Simulation summary

[r2SCAN+rVV10] Zn2In2S5 (R3m): G = 23 GPa, elastic modulus = 62 GPa
[r2SCAN] NaLaTe4 (No. 125): volume per atom = 33.2 Å³/atom
[HSE06] KCuTe (No. 187): calculated minimum direct band gap = 1.68 eV
[HSE06] Sr2Hf2Ta2O11 (No. 14): calculated band gap = 5.15 eV
[r2SCAN] CrU2N2 (No. 139): ρ = 12.19 g/cm3, energy of cohesion = 5.88 eV atom⁻¹, electronic DOS g(EF) = 0.848 per eV per atom
[r2SCAN] Li4Ge7O16 (No. 166): ρ = 4.88 g/cm3, energy of cohesion = 4.84 eV atom⁻¹
[PBE] Fe2NiGa (No. 131): magnetic moment = 1.19 μB/atom [observed: Fe2NiGa (inverse Heusler, Hg2CuTi type, F-43m): saturation moment per atom = 1.222 μB (SQUID magnetometry)]
[r2SCAN] SrSi6ON8 (No. 44): magnetic moment = 0.00 μB/atom
[r2SCAN+U] Li3Ni2Cr3O8 (No. 22): magnetic moment = 0.00 μB/atom
[r2SCAN] Na4BiAlO6 (C2): ΔHf = -1.92 eV atom⁻¹
[r2SCAN] ZrBeGa (No. 194): ρ = 6.15 g/cm3, formation energy ΔEcp relative to the most competing phases = -9 meV/atom, energy of cohesion = 4.66 eV atom⁻¹, electronic DOS g(EF) = 0.32 per eV per atom
[r2SCAN+rVV10] MgCdPo2 (R3m): volume per atom = 37.0 Å³/atom
[HSE06] BaGeWN4 (No. 82): calculated band gap = 3.66 eV
[r2SCANh] CaSnN2 (R-3m): volume per atom = 12.9 Å³/atom
[HSE06] TlBaI3 (No. 62): calculated band gap = 3.38 eV
[r2SCAN] TiNiB (No. 62): magnetic moment = 0.13 μB/atom
[PBE] LiMg2Pt (No. 225): ρ = 6.26 g/cm3, formation energy ΔEcp relative to the most competing phases = -88 meV/atom, energy of cohesion = 3.16 eV atom⁻¹, electronic DOS g(EF) = 0.38 per eV per atom
[PBE] LiBaSmSe3 (No. 63): ρ = 5.31 g/cm3, formation energy ΔEcp relative to the most competing phases = -19 meV/atom
[r2SCAN+D4] Cd3AsSe4I (P63mc): volume per atom = 29.0 Å³/atom
[r2SCAN] Li3CrO4 (Pmn21): magnetic moment = 0.12 μB/atom
[G0W0@HSE06] FeO (C2/c), start: HSE06: Eg (G0W0/HSE06) = 2.40 eV, spin-conserving Eg^dir (G0W0/HSE06) = 2.40 eV, energy separation between spin-up and spin-down conduction band minima from one-shot GW on HSE06 = 0.00 eV, exchange splitting of the valence band maximum from G0W0 on top of HSE06 = 0.00 eV
[r2SCAN+U] CoSnF8 (No. 2): ΔHf = -2.15 eV atom⁻¹
[r2SCAN] CaMgFeF6 (No. 149): calculated minimum direct band gap = 1.30 eV
[HSE06] LiF (No. 160): ΔHf = -3.04 eV atom⁻¹ [observed: LiF (rock-salt, Fm-3m): formation enthalpy = -146.3 kcal/mol]
[PBEsol] MgCo4Sn (No. 216): ΔHf = 0.03 eV atom⁻¹
[r2SCAN] Ti2NiP2 (No. 11): ΔHf = -1.15 eV atom⁻¹
[r2SCAN] CuGaO(PO4) (No. 12): largest local moment = 0.68 Bohr magnetons, μ0M = 0.00 T, ferromagnetic stabilization energy relative to the lowest competing magnetic order = -3 meV per magnetic atom
[r2SCAN+rVV10] Cs2PdP2 (No. 63): magnetic moment = 0.00 μB/atom
[HSE06] V3BrCl5 (No. 8): calculated minimum direct band gap = 3.71 eV
[r2SCAN] Al3B2P5O20 (No. 4): magnetic moment = 0.00 μB/atom
[PBE] Co9O (No. 164): ΔHf = -0.10 eV atom⁻¹
[r2SCAN+D4] (CO2)(Cl2) (No. 12): volume per atom = 20.4 Å³/atom